We ran DFT (PBEsol) on cubic Mg1 Ru1 Sn1 Zr1 (F$\bar{4}$3m, #216) and found that its mass per unit volume is 7.684 g/cm3, its mean nearest-neighbor separation is 2.866 Å, its cell length a is 6.618 Å and its mean bond length between the Sn site and its 8 nearest neighbours is 2.866 Å.

When a sheet of ScSb3Se2Te4 (+1.2% uniaxial strain in its plane, at right angles to a shortest lattice vector) is calculated with DFT (PBE) (remark: doubtful), the E$_{vac}$ − E$_{CBM}$ is 4.08 eV.

Measurements on ReO3 (Pm-3m) find a volume of 13.02 Å³/atom (diffraction). We ran TPSS on cubic rhenium trioxide and found that its V/N is 13.6 A^3/atom.

We ran DFT (PBEsol) on a 2D sheet of Ge1 Pb1 Te2 Tl2 (uniaxially strained by +2.4% along a shortest lattice vector, transverse dimensions unchanged) and found that its mean nearest-neighbor separation is 2.792 Å, its separation of the outermost nuclei along the surface normal is 9.106 Å, its shortest Tl–neighbor distance in the first coordination shell is 2.660 Å and its maximum first-shell bond length around thallium is 2.919 Å.

In the lab, ZnV2O6 (C2) shows a volume of 11.07 Å³/atom (diffraction). When brannerite-type ZnV2O6 (C2/m) is calculated with DFT (PBEsol), the V/N is 10.9 A^3/atom.

We ran DFT (PBE) on trigonal Fe4 Ta1 W1 (P$\bar{3}$m1, #164) and found that its net spin moment is 0.53 Bohr magnetons per atom.

We ran DFT (PBE) on rhombohedral Al1 Ga1 O3 (R3c, #161) ((0001)-plane biaxial strain: -0.5%) and found that its CBM effective mass is 0.35 m_e.

We ran PET-OMat-S (machine-learned potential) on trigonal Co2 Ge1 Ni6 Si3 (P3m1, #156) (external pressure of 10 GPa) and found that its V/N is 10.6 A^3/atom.

When orthorhombic Si4 Ti1 V1 (F222, #22) (external pressure of 6 GPa) is calculated with DFT (PBE), the V/N is 13.0 A^3/atom.

When Cd3CoS4 (Amm2) is calculated with DFT (PBE), the enthalpy of formation is -0.46 eV per atom.

In experiments on Ni (Fm-3m), the ordered moment is 0.6 μB (for Ni, reduced to saturation at 0 K). When nickel is calculated with revPBE, the average DOS within approximately ±0.2 eV of the Fermi level is 1.586 states/eV per atom, the Fermi-surface average of v$_{F}$ is 2.949 10⁵ m/s, the near-E$_{F}$ spin polarization is -78.73 % and the largest single-site spin moment (m$_{max}$) is 0.668 μ_B.

When SnZr3SSe7 (P3m1) is calculated with GLLB-SC, the CBM effective mass is 0.48 m_e.

When rhombohedral Hf1 N8 Si5 (R$\bar{3}$m, #166) (cell parameters taken from GeSi$_{5}$N$_{8}$) is calculated with DFT (r2SCAN) (remark: without LO-TO splitting), the highest optical phonon frequency at Γ is 1039 cm⁻¹.

When monoclinic Ge2 O6 Ti1 (C2, #5) ((001)-plane biaxial strain: +0.75%) is calculated with DFT (PBEsol), the maximum first-shell bond length around titanium is 1.808 Å and the (001) out-of-plane strain is -0.222 %.

We ran DFT (r2SCAN) on monoclinic Cl5 Cr2 (C2/c, #15) (remark: doubtful) and found that its CBM effective mass is 1.55 m_e.

We ran PBE+D3(BJ) on monoclinic Hf1 S1 Se1 (P2$_{1}$/m, #11) (uniaxial [001] strain of +0.8%) and found that its lowest zone-centre optic mode frequency (negative when imaginary) is 57.65 cm⁻¹.

We ran DFT (PBEsol) on PbCaHf2O6 (P4/mmm) (at 6 GPa) and found that its CBM effective mass is 0.62 m_e.

When orthorhombic Ag5 Cu1 Sn2 (Pmm2, #25) is calculated with DFT (r2SCAN), the cell length a is 4.719 Å, the cell parameter along the b axis is 5.897 Å, the length of lattice vector c is 5.198 Å, the mass per unit volume is 9.647 g/cm3, the mean nearest-neighbor separation is 2.887 Å and the shortest Cu–neighbor distance in the first coordination shell is 2.872 Å.

When orthorhombic Ga1 In1 S1 Te1 (Pmn2$_{1}$, #31) ([100] axis strained by +3%, remaining dimensions unchanged) is calculated with RPBE (remark: doubtful), the computed electronic band gap is 0.90 eV.

As measured, Ba1 Bi2 Mn2 (I4/mmm) has an ordered moment of 3.83 μB (ThCr2Si2-type, single crystal, for Mn, 4 K, single-crystal neutron diffraction). When tetragonal Ba1 Bi2 Mn2 (I4/mmm, #139) is calculated with WC (remark: not the ground state), the average DOS within approximately ±0.2 eV of the Fermi level is 0.938 states/eV per atom, the near-E$_{F}$ spin polarization is -45.81 % and the largest single-site spin moment (m$_{max}$) is 3.548 μ_B.

When YIn4N5 (I4/m) is calculated with PET-OMAD-S (machine-learned potential), the polycrystalline shear modulus in the Voigt-Reuss-Hill approximation is 94.52 GPa, the modulus of elasticity (Hill average) is 236.8 GPa, the elastic constant C$_{11}$ is 282.0 GPa, the elastic constant C$_{12}$ is 103.8 GPa, the elastic constant C$_{13}$ is 103.3 GPa and the elastic constant C$_{33}$ is 252.2 GPa.

When cubic Cs1 I6 Rb1 Sn1 (F$\bar{4}$3m, #216) ((111)-plane biaxial strain: -0.75%) is calculated with PET-OMat-S (machine-learned potential), the E$_{strain}$ is 0.325 meV atom⁻¹ and the average in-plane stress (tensile positive) is -0.139 GPa.

When orthorhombic Cr2 I1 P1 (Pmn2$_{1}$, #31) is calculated with SevenNet-l3i5 (machine-learned potential) (remark: doubtful), the incompressibility is 117 GPa.

We ran DFT (PBE) on a 2D sheet of I1 P1 W1 (biaxial in-plane strain ε = +1.5%) (remark: without LO-TO splitting) and found that its highest optical phonon frequency at Γ is 300 cm⁻¹.